Compound, Symmetry, Method, Remark, Result, expt.
Na2PtS2, Cmc21, HSE06+D3, -, calculated least direct gap 2.86 eV; calculated band gap with spin-orbit coupling 2.32 eV; density 5.44 g/cm³; energy above competing phases -30 meV/atom, -
Mg2SeS, P-4m2, HSE06, -, calculated least direct gap 3.86 eV, -
InMo7(P2O7)8, "P-1, No. 2", r²SCAN+U, -, calculated least direct gap 1.06 eV, -
NaErGeO4, Pnma, HSE06, 4f levels left out, calculated least direct gap 5.66 eV, -
ScWO4, P-1, HSE06+D3, -, calculated least direct gap 2.15 eV; density 7.23 g/cm³, -
CsMgAlF6, "Imma, No. 74", HSE06, -, calculated least direct gap 9.61 eV, -
AgMg2GaS4, "I-42m, No. 121", HSE06, -, calculated least direct gap 3.33 eV; calculated band gap with spin-orbit coupling 3.25 eV, -
Ba2Sr2Bi2S, I4/mmm, HSE06, -, calculated least direct gap 1.17 eV; calculated band gap with spin-orbit coupling 0.59 eV, -
cubic ScN, -, r2SCAN, -, calculated least direct gap 1.29 eV, smallest direct gap 2.1 eV (rock-salt)
bixbyite In2O3, -, HSE06, -, calculated least direct gap 2.65 eV; calculated band gap with spin-orbit coupling 2.64 eV, "band gap 2.89 eV, band gap 2.9 eV (bixbyite)"
Ba3Ta2O8, "I4_1/a, No. 88", HSE06, -, calculated least direct gap 5.51 eV; calculated band gap with spin-orbit coupling 5.47 eV; density 7.22 g/cm³; energy above competing phases 111 meV/atom, -
TaMoO5, C2/c, HSE06, -, calculated least direct gap 1.96 eV, -
AgAsS, "Pnma, No. 62", HSE06, -, calculated least direct gap 0.71 eV, -
NaFeW2O8, "P2/c, No. 13", r²SCAN+U, -, calculated least direct gap 2.77 eV, "band gap 2.3 eV (powder, optical)"
BiIn3S4, "Cc, No. 9", HSE06, -, calculated least direct gap 1.20 eV; calculated band gap with spin-orbit coupling 1.05 eV, -
Ag2CdSiTe3Se, "Cm, No. 8", r²SCAN+rVV10, -, calculated least direct gap 0.68 eV, -
Ag2MoBr6, "R-3, No. 148", HSE06, -, calculated least direct gap 0.39 eV, -
FeSi-type OsSi, "P2_13, No. 198", HSE06, -, calculated least direct gap 1.19 eV; calculated band gap with spin-orbit coupling 0.77 eV, "band gap 0.34 eV (cubic FeSi type, 300 K)"
3C-GaP, -, HSE06, -, calculated least direct gap 2.78 eV; calculated band gap with spin-orbit coupling 2.23 eV, "smallest direct gap 2.76 eV (E0 transition), band gap 2.25 eV (zincblende, indirect)"
K3I2Br, "P-3m1, No. 164", HSE06, -, calculated least direct gap 4.94 eV; calculated band gap with spin-orbit coupling 4.60 eV, -
SiTe, "Pnma, No. 62", HSE06, -, calculated least direct gap 0.35 eV; calculated band gap with spin-orbit coupling 0.30 eV, "SiTe (amorphous): optical gap 1.24 eV (mobility edge to mobility edge transition, pump-probe reflectivity)"
Ag2Cr3TaS8, "R-3m, No. 166", HSE06, -, calculated least direct gap 0.67 eV, -
MgZnTeSe, R3m, HSE06, -, calculated least direct gap 2.54 eV; calculated band gap with spin-orbit coupling 2.25 eV, -
YWN3, "C2/c, No. 15", HSE06, -, calculated least direct gap 3.54 eV; calculated band gap with spin-orbit coupling 3.36 eV, -
melilite-type Y2Be2GeO7, -, HSE06, -, calculated least direct gap 6.41 eV; calculated band gap with spin-orbit coupling 6.39 eV, -
DyMg2Cr3S8, R-3m, HSE06, 4f levels left out, calculated least direct gap 2.70 eV, -
Bi2(SeO3)3, "P2_1/c, No. 14", HSE06, -, calculated least direct gap 4.87 eV; calculated band gap with spin-orbit coupling 4.00 eV; density 5.81 g/cm³; energy above competing phases -46 meV/atom, -